At the TPSS level, FeCoPtNi (#47) shows a net magnetic moment μ of 1.40 μ_B/atom. In the lab, FeCoPtNi (alloy, Fm-3m) shows a saturation moment per atom of 1.452 μB (50 K, isothermal magnetization). At the optB86b-vdW level, Au₄Ga₄S₃Se₅ (#156) shows a D(E) averaged from about 0.4 eV below to about 0.4 eV above EF of 0.489 states/eV per atom. At the PET-OMAD-S+D3(BJ) (machine-learned potential) level, ordered In₀.₅Ga₁.₅O₃ (#146) (+1% (0001) biaxial strain) shows a strain energy of 2.599 meV atom⁻¹ and an average of the two in-plane principal stresses (tension taken as positive) of 4.001 GPa. According to PBEsol, B2 RuTi (remark: without LO-TO splitting) has a highest optical phonon frequency at Γ of 232 cm⁻¹. At the r2SCAN level, Cu₂GaAlO₄ (#164) (remark: without LO-TO splitting) shows a highest optical phonon frequency at Γ of 795 cm⁻¹. At the GFN1-xTB (tight binding) level, ordered Ge₀.₆₂₅Si₀.₃₇₅ (#156) (uniaxially strained by -3.6% along [0001], zero transverse strain) shows a lowest zone-center optical phonon frequency (negative if imaginary) of 40.83 cm⁻¹. According to PET-MAD-S 1.6 (machine-learned potential), WSe3 (P4/nmm) has a bulk modulus K of 30 GPa. According to PBE+D3(BJ), ordered WSe₁.₂₅Te₀.₇₅ (#8) (+5.4% shear, axes [100] and [010]) has a mean NN distance of 2.580 Å, a minimum first-shell distance around Se of 2.529 Å and a distance from selenium to the furthest atom in its first coordination sphere of 2.561 Å. According to PBEsol, CoFe (Pm-3m) has a spin polarization near EF of -64.67 % and a maximum local spin moment of 2.683 μB. Experimentally, it has an ordered moment of 2.9 μB (for Fe). At the PBEsol level, ordered KCl₀.₅Br₀.₅ (#166) (-2% (0001) biaxial strain) shows a volume per atom of 31.8 Å³/atom. According to PBE, FeB-type TiSi (Pnma) (+1.5% uniaxial strain along [001], other dimensions held) has a D(E) averaged from about 0.2 eV below to about 0.2 eV above EF of 0.330 states/eV per atom, a strain energy of 2.905 meV atom⁻¹ and an axial stress under uniaxial loading (tensile positive) of 4.348 GPa. According to PBEsol, MgCdCu₂O₄ (#6) has a volume per atom of 12.3 Å³/atom.